DFT results

Q: What does DFT-r2SCAN give for YNiSn2 [Cmcm]?
A: The density is 7.297 g/cm³, the mean distance to the nearest neighbour is 2.676 Å, the lattice constant a is 4.288 Å, the lattice constant b is 18.67 Å, the lattice constant c is 4.378 Å and the mean distance from the Sn site to its first shell of neighbours is 2.610 Å.

Task: estimate the DFT-r2SCAN result for ThRhAs [F-43m].
Answer: density 9.932 g/cm³, mean distance to the nearest neighbour 2.813 Å, lattice constant a 6.496 Å and mean distance from the As site to its 4 nearest neighbours 2.813 Å

Task: estimate the DFT-r2SCAN result for PbZrCa2O6 [P21/c].
Answer: density 5.915 g/cm³, mean distance to the nearest neighbour 2.151 Å, lattice constant a 5.625 Å, lattice constant b 5.848 Å, lattice constant c 9.844 Å and β of the conventional cell 124.6 °

Q: What does DFT-PBEsol give for MgSn2Pb2S5 [R3m]?
A: The density is 5.959 g/cm³, the mean distance to the nearest neighbour is 2.819 Å, the lattice constant a is 4.024 Å, the lattice constant c is 49.85 Å and the mean distance from the Mg site to its 6 nearest neighbours is 2.690 Å.

Q: What does DFT-r2SCAN give for PdK2Se2 [Cmc21]?
A: The density is 4.069 g/cm³, the mean distance to the nearest neighbour is 2.818 Å, the lattice constant a is 3.782 Å, the lattice constant b is 11.99 Å, the lattice constant c is 12.34 Å and the mean distance from the Se site to its 2 nearest neighbours is 2.499 Å.

Task: estimate the DFT-PBEsol result for BiSn3InAg3 [Pmm2] (at 4.5 GPa).
Answer: density 9.608 g/cm³, mean distance to the nearest neighbour 2.953 Å and mean distance from the Ag site to its first shell of neighbours 2.995 Å

Task: estimate the DFT-r2SCAN result for BAl2Sb2As [P3m1].
Answer: density 4.374 g/cm³, mean distance to the nearest neighbour 2.440 Å, lattice constant a 4.059 Å, lattice constant c 20.40 Å and mean distance from the Sb site to its first shell of neighbours 2.536 Å

Q: What does DFT-r2SCAN give for Sn2Ge2Pb3 [R3m]?
A: The density is 6.955 g/cm³, the mean distance to the nearest neighbour is 2.742 Å, the lattice constant a is 4.559 Å, the lattice constant c is 79.91 Å and the mean distance from the Pb site to its 4 nearest neighbours is 2.886 Å.

Task: estimate the r²SCAN+rVV10 result for ordered Si0.25Ge0.75 [Imm2].
Answer: density 4.678 g/cm³, mean distance to the nearest neighbour 2.395 Å, lattice constant a 3.940 Å, lattice constant b 13.02 Å, lattice constant c 6.810 Å and mean distance from the Si site to its 4 nearest neighbours 2.397 Å

Task: estimate the r²SCAN+rVV10 result for PbBaNCl [Pmm2].
Answer: density 6.135 g/cm³, mean distance to the nearest neighbour 2.601 Å, lattice constant a 3.769 Å, lattice constant b 5.651 Å, lattice constant c 5.006 Å and mean distance from the N site to its 2 nearest neighbours 2.317 Å

Task: estimate the DFT-r2SCAN result for ordered Mg0.25Cd0.75S0.875Se0.125 [P3m1].
Answer: density 4.232 g/cm³, mean distance to the nearest neighbour 2.524 Å, lattice constant a 4.151 Å, lattice constant c 27.00 Å and mean distance from the Mg site to its 4 nearest neighbours 2.497 Å

Q: What does r²SCAN+rVV10 give for 1T-TaTe2 [P-3m1]?
A: The density is 8.752 g/cm³, the mean distance to the nearest neighbour is 2.795 Å, the lattice constant a is 3.707 Å, the lattice constant c is 6.952 Å and the shortest distance from Ta to another atom is 2.795 Å.
In the lab, TaTe2 (P-3m1) shows a = 3.7 Å (film, 1 layer, RHEED at room temperature). In the lab, TaTe2 (phase not stated) shows a density of 9.4 g/cm³ (monoclinic).

Task: estimate the DFT-r2SCAN result for Au2CsPO4 [I-42m].
Answer: density 8.084 g/cm³, mean distance to the nearest neighbour 1.953 Å, lattice constant a 5.862 Å, lattice constant c 7.433 Å and mean distance from the Cs site to its 18 nearest neighbours 3.312 Å

Task: estimate the DFT-PBEsol result for Cr3NbC4 [Pm-3m] (-2% biaxial strain in the (001) plane).
Answer: density 6.970 g/cm³, mean distance to the nearest neighbour 2.050 Å, shortest distance from Cr to its first shell of neighbours 2.050 Å, longest distance from Cr to its first shell of neighbours 2.105 Å and strain normal to the (001) plane 0.648 %

Task: estimate the DFT-r2SCAN result for Hf5In3 [Cmmm].
Answer: density 11.87 g/cm³, mean distance to the nearest neighbour 3.076 Å, lattice constant a 8.721 Å, lattice constant b 9.003 Å, lattice constant c 4.407 Å and mean distance from the Hf site to its 12 nearest neighbours 3.124 Å

Task: estimate the DFT-HSE06 result for FeNaSb2O6 [R3] (remark: not the ground state).
Answer: density 4.875 g/cm³, mean distance to the nearest neighbour 1.985 Å, lattice constant a 5.309 Å, lattice constant c 17.51 Å and mean distance from the Sb site to its 6 nearest neighbours 2.302 Å

Task: estimate the DFT-r2SCAN result for Mg2Pd6B [Fm-3m] (-1.5% uniaxial strain along [110]).
Answer: density 8.900 g/cm³, mean distance to the nearest neighbour 2.228 Å, shortest distance from Mg to its first shell of neighbours 2.807 Å, longest distance from Mg to its first shell of neighbours 2.856 Å and mean transverse strain 0.494 %

Q: What does DFT-r2SCAN give for Ba4N2S [Fd-3m]?
A: The density is 4.620 g/cm³, the mean distance to the nearest neighbour is 2.835 Å, the lattice constant a is 12.05 Å and the mean distance from the N site to its 6 nearest neighbours is 2.807 Å.

Q: What does DFT-PBEsol give for NaRuBi2O6 [R3]?
A: The density is 7.835 g/cm³, the mean distance to the nearest neighbour is 2.064 Å, the lattice constant a is 5.672 Å, the lattice constant c is 14.56 Å and the mean distance from the Na site to its 6 nearest neighbours is 2.355 Å.

Q: What does HSE06+D3 give for ordered GaTe0.5Se0.5 [P-6m2] (P-6m2 order with 0% unlike pairs)?
A: The density is 5.154 g/cm³, the mean distance to the nearest neighbour is 2.506 Å, the lattice constant a is 3.924 Å and the lattice constant c is 33.45 Å.

Q: What does DFT-r2SCAN give for Sr2Bi2S7 [Imma]?
A: The density is 4.655 g/cm³, the mean distance to the nearest neighbour is 2.705 Å, the lattice constant a is 10.27 Å, the lattice constant b is 10.85 Å, the lattice constant c is 10.47 Å and the mean distance from the S site to its first shell of neighbours is 2.624 Å.

Q: What does DFT-HSE06 give for ZrBi12O20 [I23]?
A: The density is 8.916 g/cm³, the mean distance to the nearest neighbour is 2.067 Å, the lattice constant a is 10.28 Å and the mean distance from the Zr site to its 4 nearest neighbours is 1.971 Å.

Task: estimate the DFT-r2SCAN result for Ir3FeNb2 [Cmmm].
Answer: density 15.21 g/cm³, mean distance to the nearest neighbour 2.694 Å, lattice constant a 3.939 Å, lattice constant b 11.96 Å, lattice constant c 3.794 Å and mean distance from the Nb site to its 12 nearest neighbours 2.784 Å

Q: What does DFT-r2SCAN give for Nb3BaO8 [C2/m]?
A: The density is 4.304 g/cm³, the mean distance to the nearest neighbour is 1.935 Å, the lattice constant a is 9.145 Å, the lattice constant b is 6.035 Å, the lattice constant c is 7.610 Å and the β of the conventional cell is 91.51 °.